| Compound | Symmetry | Case | Functional | Remark | Result | experiment |
|---|---|---|---|---|---|---|
| Al3As2Sb | P3m1 | - | PET-OMAD-S (machine-learned potential) | - | polycrystalline shear modulus in the Voigt-Reuss-Hill approximation 32.67 GPa; Hill-averaged Young's modulus 83.07 GPa; elastic tensor component C11 107.9 GPa; elastic tensor component C12 38.08 GPa; elastic tensor component C13 32.98 GPa; elastic tensor component C33 121.5 GPa | - |
| K2CuF2Br2 | C2/m | - | BEEF-vdW | - | net magnetization 0.1 Bohr magnetons per atom | - |
| Rb₂PdF₃Cl | Amm2, orthorhombic | cell parameters taken from K₂PdF₃Cl | DFT (r2SCAN) | - | wavenumber of the lowest-lying optical phonon at the Brillouin zone centre (negative if imaginary) 83.49 cm⁻¹; average high-frequency dielectric constant 2.657; static refractive index n(0) averaged over directions 1.630 | - |
| RbK₄AuP₂ | R3̄m, rhombohedral | - | HSE03 | - | mean atomic volume 31 A^3/atom | - |
| Ti₅NbC₃N₃ | P3m1, trigonal | - | DFT (PBEsol) | - | computed band gap E_g 0.0 eV | - |
| PtAu2Cu9 | P-3m1 | - | DFT (r2SCAN) | - | near-Fermi-level density of states (DOS, window half-width ≈ 0.4 eV) 0.258 states/eV per atom | - |
| YScIn₂N₄ | P2/m, monoclinic | - | DFT (r2SCAN) | - | electron band mass 0.28 m0 | - |
| L12 Pt₃Ag | Pm3̄m, cubic | +2% axial strain in the [110] direction | hybrid DFT (HSE06) | - | mean atomic volume 16 A^3/atom | unstrained Pt3Ag (Pm-3m): volume = 14.83 Å³/atom (diffraction) |
| LiAgAl₂S₄ | I4̄, tetragonal | cell parameters taken from LiAgAl₂Se₄ | DFT (r2SCAN) | - | wavenumber of the lowest-lying optical phonon at the Brillouin zone centre (negative if imaginary) 51.95 cm⁻¹ | - |
| InAl₄N₅ | R3̄m, rhombohedral | under 4 GPa | vdW-DF | - | computed band gap E_g 3.1 eV | Al0.8In0.2N (alloy, P63mc): band gap = 4.44 eV (film, in the basal plane, 300 K, spectroscopic ellipsometry) |
| Pb₅CdSe₆ | C2/m, monoclinic | - | DFT (r2SCAN) | doubtful | electron band mass 0.20 m0 | - |
| ZrZnSb₂ | Amm2, orthorhombic | - | SCAN | doubtful: it includes the strain energy of another functional's geometry | formation energy -0.4 eV per atom | - |